Calculated properties

## orthorhombic SrCa(CO₃)₂ (space group Pmc2₁), (010) surface
the study of adsorption in HSE06+D4 (starting from r2SCAN's structures) results
ΔE_ads(CO) at the HSE06-D4 level: -0.31 eV

## rhombohedral AgSCN (space group R3m)
HSE06 results
computed smallest direct gap: 3.80 eV
computed SOC-corrected band gap: 3.37 eV
experiment: AgSCN (C2/c): band gap = 3.4 eV (powder, nanostructure, diffuse reflectance)

## orthorhombic Sr₂Si₅N₈ (space group Pmn2₁)
r²SCAN results
formation energy: -1.39 eV/atom

## cubic Y₂AgGa (space group Fm3̄m)
r²SCAN results
magnetization M: 0.00 μB/atom

## orthorhombic Hf₂₄SnSi₁₅ (space group Imm2)
r²SCAN results
formation energy: -0.80 eV/atom

## LaGaTe2 (space group P21/m)
r2SCANh results
formation energy: -1.30 eV/atom

## Al8BiAs7 (space group F-43m)
r2SCAN+rVV10 results
magnetization M: 0.00 μB/atom

## cubic ErCu₄Au (space group F4̄3m)
r²SCAN results
rigidity modulus: 48 GPa
elastic modulus: 129 GPa

## orthorhombic NbNi₄ (space group Imma), (001) surface, NSP calculation
r²SCAN results
E_surf: 2.46 J/m^2

## Cs2TeO4 (space group Pnma), (011) surface
r2SCAN+rVV10 results
E_surf: 0.35 J/m^2

## tetragonal BiMg₄Ga₇Sn₄N₁₆ (space group I4̄)
r2SCANh results
magnetization M: 0.00 μB/atom

## trigonal Ti₅Mn₇ (space group P3̄m1), (0001) surface
r²SCAN results
work function Φ: 3.34 eV

## cinnabar HgTe
HSE06 results
computed energy gap: 0.88 eV
experiment: HgTe (F-43m): band gap = 0 eV (a semimetal, at an unstated temperature)

## trigonal Cu₂InGaO₄ (space group P3̄m1), (112̄0) surface
r²SCAN results
remark: on (11−20), with the saddle 0.84 eV below the gas
dissociative adsorption barrier of gas-phase NH₃ (r2SCAN): 0.00 eV

## baddeleyite-type NbON
HSE06 results
computed smallest direct gap: 2.94 eV
computed SOC-corrected band gap: 2.81 eV
density: 6.45 g/cm3
energy above the convex hull of competing phases: -24 meV atom⁻¹
experiment: NbON (P21/c): optical gap = 2.1 eV (at an unstated temperature, on a film)

## CuThSe (space group P4/nmm), (001) surface
the study of adsorption in HSE06+D4 (starting from r2SCAN's structures) results
HSE06-D4 E_ad of H: -0.51 eV

## Tb3NiSi2 (space group Pnma), (001) surface
r²SCAN results
work function Φ: 3.48 eV

## Zr3C2H (space group P-3m1)
LDA results
formation energy: -0.85 eV/atom

## cubic HgZn₃Se₄ (space group P4̄3m)
DD-RSH-CAM with spin-orbit coupling results
computed energy gap: 1.94 eV

## trigonal CaSiTeO₆ (space group P312)
HSEsol results
magnetization M: 0.00 μB/atom

## monoclinic Pb₃TiO₆ (space group C2/m)
G0W0 with spin-orbit coupling results
computed energy gap: 2.18 eV

## orthorhombic K₂Se₅ (space group P2₁2₁2₁)
HSE06 results
computed energy gap: 1.60 eV

## orthorhombic K₃TaTe₂Se₂ (space group Fmm2)
r2SCAN+rVV10 results
formation energy: -1.12 eV/atom

## monoclinic InSn₄Bi (space group C2/m)
r²SCAN results
computed energy gap: 0.00 eV